Computed values

Q: What does B3LYP give for gamma-nickel orthosilicate?
A: The a is 8.114 Å.
Measurements on it find a = 8.045 Å (spinel).

Q: What does SCAN give for MnWO4 (P2/c)?
A: The a is 4.763 Å, the b is 5.736 Å, the lattice constant c is 4.965 Å and the unit cell parameter beta is 90.91 degrees.
As measured, it has a = 4.83, b = 5.76, c = 4.998 Å (300 K, neutron powder diffraction, on the paper's own axes).

Q: What does HSE give for Na2Ti6O13 (C2/m)?
A: The calculated minimum direct energy gap is 4.70 eV.
Measurements on it find a band gap of 3.5 eV (powder).

Q: What does r²SCAN give for zinc blende copper(I) bromide (on the r2SCAN+D4 structure)?
A: The electronic dielectric constant is 5.12.
As measured, it has an electronic permittivity of 4.06 (γ, 298 K).

Task: estimate the optB86b-vdW result for cubic ceria.
Answer: calculated E_gap 1.87 eV
Experimentally, CeO2 (Fm-3m) has a band gap of 3.2 eV (bulk).

Q: What does r²SCAN give for Gd3Ga5O12 (Ia-3d)?
A: The shear modulus (isotropic average) is 86.5 GPa, the isotropic modulus of elasticity E is 223 GPa, the ν_iso is 0.286, the stiffness matrix element C11 is 284 GPa, the stiffness matrix element C12 is 118 GPa and the stiffness matrix element C13 is 118 GPa.
When it is measured, the shear modulus is 88 GPa (garnet, single crystal, average from measured elastic constants, Brillouin scattering), the Young's modulus is 225 GPa (garnet, single crystal), the Poisson's ratio is 0.28 (garnet, single crystal, average from measured elastic constants, Brillouin scattering), the C11 is 285.9 GPa (garnet, single crystal, 293 K, sample labelled [110]) and the C12 is 116 GPa (garnet).

Task: estimate the HSE result for zinc-blende HgSe (F-43m) (on the r2SCAN+rVV10 structure).
Answer: calculated E_gap 0.00 eV
As measured, it has a band gap of 0.0 eV (zero-gap material).

Task: estimate the vdW-DF2 result for FeGa3 (P42/mnm).
Answer: longitudinal sound velocity 4.66 km s⁻¹, shear-wave speed 2.76 km s⁻¹ and Debye temperature TD 347 K
Experiment gives FeGa3 (P42/mnm) a Debye temperature of 382 K (single crystal, calorimetric, T^3 term of heat capacity below 3 K).

Task: estimate the RPBE result for manganese(II,III) oxide (I4_1/amd, tetragonal) (remark: the highest polar mode's).
Answer: long-wavelength transverse optical (TO) phonon frequency 541 cm^-1

Q: What does r²SCAN+rVV10 give for fcc calcium (Fm-3m, cubic)?
A: The stiffness matrix element C33 is 22.8 GPa, the stiffness matrix element C44 is 16.5 GPa and the stiffness matrix element C66 is 16.5 GPa.
As measured, Ca (Fm-3m) has a C44 of 14 GPa (single crystal).

Q: What does PBE0 give for hexagonal rhenium diboride (P6_3/mmc, hexagonal)?
A: The K0 is 372 GPa.
In experiments on it, the bulk modulus is 383 GPa (hexagonal ReB2 type, 295 K, resonant ultrasound spectroscopy).

Task: estimate the revPBE+D3 result for zircon-type lutetium orthovanadate (remark: without LO-TO splitting).
Answer: highest phonon wavenumber at q = 0 (without LO–TO splitting) 898 cm^-1
In experiments on it, the highest zone-centre phonon is 899 cm⁻¹ (Raman).

Q: What does PBE0 give for monoclinic samarium phosphate (remark: 4f levels left out)?
A: The calculated minimum direct energy gap is 8.41 eV.

Q: What does AM05 give for A15 Ti3Ir (Pm-3n, cubic)?
A: The spin magnetic moment μS on the titanium atom is 0.00 Bohr magnetons.

Q: What does r²SCAN give for pyrite-type osmium diselenide?
A: The heat of formation is -0.27 eV per atom.
As measured, OsSe2 (Pa-3) has a formation enthalpy of -136 kJ/mol, or -0.4698 eV/atom (powder, 298 K, torsion effusion decomposition pressures).

Q: What does GGA-PBE give for kesterite Cu2ZnGeS4 (I-4)?
A: The heat of formation is -0.46 eV per atom.